Task: estimate the DFT-PBEsol result for m-hafnium(IV) oxide (at 12 GPa).
Answer: volume per atom 10.5 A^3/atom
As measured, HfO2 (P21/c) at ambient pressure has a volume of 11.53 Å³/atom (diffraction).

Q: What does DFT-PBEsol give for NiCoFe2 (P4/mmm)?
A: The volume per atom is 10.8 A^3/atom.

Task: estimate the GFN1-xTB (tight binding) result for InB7P8 (P-6m2).
Answer: volume per atom 17.3 A^3/atom

Task: estimate the DFT-PBEsol result for Ni2FeMn (I-4m2) (-1.5% uniaxial strain along [100]) (remark: not the ground state; doubtful: the cells may be in different spin or electronic states, so their differences needn't come from the stated change).
Answer: volume per atom 11.1 A^3/atom

Task: estimate the DFT (r2SCAN) result for SrMnO3 (P63/mmc).
Answer: volume per atom 12.4 A^3/atom

Q: What does DFT (LDA) give for MgCdSSe (R3m)?
A: The volume per atom is 24.6 A^3/atom.

Task: estimate the PET-OMat-S (machine-learned potential) result for Al5GaP3As3 (P3m1) (+1% biaxial strain in the (0001) plane).
Answer: volume per atom 22.5 A^3/atom

Q: What does DFT-PBE give for Nb4TiC2N3 (R-3m) (at 2.5 GPa)?
A: The volume per atom is 10.7 A^3/atom.

Q: What does RPBE give for Ga3BAs4 (P-43m)?
A: The volume per atom is 21.6 A^3/atom.

Q: What does Tersoff (force field) give for GeSi11 (P-4m2) (+1.2% biaxial strain in the (001) plane)?
A: The volume per atom is 20.5 A^3/atom.

Q: What does DFT (LDA) give for Cu7Ag2NiIr2 (Pmm2)?
A: The volume per atom is 12.3 A^3/atom.

Q: What does SevenNet-0+D3(BJ) (machine-learned potential) give for Sn2LaKO6 (Amm2)?
A: The volume per atom is 13.6 A^3/atom.

Q: What does PBE+U give for Co2SrRb2F8 (R-3m)?
A: The volume per atom is 18.6 A^3/atom.

Q: What does DFT (r2SCAN) give for SnHf2Sr3O9 (P4/mmm) (at 5 GPa)?
A: The volume per atom is 13.4 A^3/atom.

Q: What does DFT-PBE give for CuInS2 (copper indium disulfide) (R3m)?
A: The volume per atom is 20.2 A^3/atom.
In the lab, CuInS2 (I-42d) shows a volume of 21.22 Å³/atom (diffraction).

Q: What does MACE-MPA-0 (machine-learned potential) give for FeRu2Si (Fm-3m)?
A: The volume per atom is 13.0 A^3/atom.

Q: What does DFT-PBEsol give for trigonal tellurium (P3121)?
A: The volume per atom is 32.1 A^3/atom.
Experiment gives it a volume of 33.94 Å³/atom (diffraction).

Task: estimate the PET-MAD-S 1.6 (machine-learned potential) result for SnSiGe2 (R3m) (-0.8% uniaxial strain along [0001]).
Answer: volume per atom 24.9 A^3/atom

Task: estimate the GFN1-xTB (tight binding) result for Nb (columbium).
Answer: volume per atom 19.1 A^3/atom
Experimentally, it has a volume of 18.07 Å³/atom (diffraction).

Task: estimate the DFT (r2SCAN) result for BaSr2Ti3O9 (P4/mmm) (-0.8% biaxial strain in the (001) plane).
Answer: volume per atom 12.1 A^3/atom

Q: What does DFT (LDA) give for Ag2ZnSiSe4 (I-4)?
A: The volume per atom is 22.8 A^3/atom.

Task: estimate the MACE-MPA-0 (machine-learned potential) result for AlInTi6C2 (P4/mmm).
Answer: volume per atom 14.7 A^3/atom

Task: estimate the DFT-PBEsol result for NbTiGe4 (F222).
Answer: volume per atom 15.7 A^3/atom

Q: What does DFT (r2SCAN) give for WCrGe2Si2 (Amm2) (-1% biaxial strain in the (100) plane)?
A: The volume per atom is 13.3 A^3/atom.